Formula	Symmetry	Case	Functional	Result	experiment
Cd2 Cu1 V1	#123	-	DFT-r2SCAN	atomic volume 17.2 Å^3/atom	-
Bi1 Li1 O6 Sc2	#146	R3 atomic arrangement with 100% mixed pairs	DFT-PBEsol	atomic volume 12.0 Å^3/atom	-
Au2InGa4	C2/m	-	optB88-vdW	density of electronic states g(E) within roughly 0.2 eV on either side of the Fermi level 0.344 states/eV per atom	-
Sb2 W1	#205	-	LDA (VWN)	density of electronic states g(E) within roughly 0.4 eV on either side of the Fermi level 1.455 states/eV per atom	-
silver gallium telluride	#38	-1.6% uniaxial strain parallel to [010]	DFT-r2SCAN	maximum first-shell Ga–neighbour separation r_max 2.885 Å; average transverse strain 0.583 %	-
Ta2 Te3	#12	-1.5% uniaxial strain parallel to [010]	r2SCAN+D3(BJ)	density of electronic states g(E) within roughly 0.2 eV on either side of the Fermi level 0.406 states/eV per atom; elastic strain energy 2.371 meV/atom; σ_uniaxial (tensile > 0) -1.483 GPa	-
Cu3 Ni1 Ti2	#65	keeping the Ti₂Cu₃Al lattice	BLYP	density of electronic states g(E) within roughly 0.2 eV on either side of the Fermi level 0.965 states/eV per atom; spin polarization around the Fermi energy 19.19 %; highest spin moment of any atom 0.659 μ_B	-
AlAsO4	C2221	-	DFT-HSE06	atomic volume 16.2 Å^3/atom	AlAsO4 (P3121): volume 13.61 Å³/atom (173 K, diffraction)